First-principles data

AlScN$_{2}$ (P3m1) by PBE => G$_{VRH}$ 65.06 GPa, aggregate Young's modulus Y (VRH) 171.5 GPa, elastic modulus C$_{11}$ 261.2 GPa, elastic modulus C$_{12}$ 113.0 GPa, elastic modulus C$_{13}$ 120.1 GPa
GaSc$_{2}$YN$_{4}$ (R3m) by PET-OMAD-S (machine-learned potential) => G$_{VRH}$ 90.39 GPa, aggregate Young's modulus Y (VRH) 234.1 GPa, elastic modulus C$_{11}$ 352.2 GPa, elastic modulus C$_{12}$ 127.1 GPa, elastic modulus C$_{13}$ 94.38 GPa, elastic modulus C$_{33}$ 374.4 GPa
Mg$_{2}$GeSiO$_{6}$ (R3) by SevenNet-l3i5 (machine-learned potential) => G$_{VRH}$ 101.3 GPa, aggregate Young's modulus Y (VRH) 254.7 GPa, elastic modulus C$_{11}$ 358.7 GPa, elastic modulus C$_{12}$ 131.7 GPa, elastic modulus C$_{13}$ 75.33 GPa, elastic modulus C$_{33}$ 306.3 GPa
PbGeSi$_{14}$ (P$\bar{4}$2m) by PET-MAD-S 1.6 (machine-learned potential) => G$_{VRH}$ 48.81 GPa, aggregate Young's modulus Y (VRH) 121.6 GPa, elastic modulus C$_{11}$ 127.5 GPa, elastic modulus C$_{12}$ 55.53 GPa, elastic modulus C$_{13}$ 55.86 GPa, elastic modulus C$_{33}$ 128.2 GPa
HgZnSeTe (P3m1) by PBE => G$_{VRH}$ 16.99 GPa, aggregate Young's modulus Y (VRH) 45.05 GPa, elastic modulus C$_{11}$ 65.83 GPa, elastic modulus C$_{12}$ 33.84 GPa, elastic modulus C$_{13}$ 26.56 GPa, elastic modulus C$_{33}$ 83.56 GPa
Al2PAs (P3m1) by PBEsol => G$_{VRH}$ 42.59 GPa, aggregate Young's modulus Y (VRH) 108.4 GPa, elastic modulus C$_{11}$ 144.5 GPa, elastic modulus C$_{12}$ 51.29 GPa, elastic modulus C$_{13}$ 42.05 GPa
ZrZn$_{4}$N$_{2}$As$_{2}$ (P4/mmm) by MACE-MPA-0 (machine-learned potential) (remark: doubtful: the cell is unstable against strain in DFT) => G$_{VRH}$ 31.14 GPa, aggregate Young's modulus Y (VRH) 85.54 GPa, elastic modulus C$_{11}$ 142.4 GPa, elastic modulus C$_{12}$ 124.4 GPa, elastic modulus C$_{13}$ 82.14 GPa, elastic modulus C$_{33}$ 156.2 GPa
rutile GeO2 (P42/mnm) by PBEsol => G$_{VRH}$ 133.4 GPa, aggregate Young's modulus Y (VRH) 335.4 GPa, elastic modulus C$_{11}$ 295.9 GPa, elastic modulus C$_{12}$ 172.0 GPa, elastic modulus C$_{13}$ 166.8 GPa [expt.: shear modulus 150 GPa (tetragonal, isotropic average), Young's modulus 378 GPa (tetragonal, isotropic average), C11 337.2 GPa (rutile structure, 298 K), C12 188.2 GPa (rutile structure, 298 K), C13 187.4 GPa (single crystal, ultrasonics)]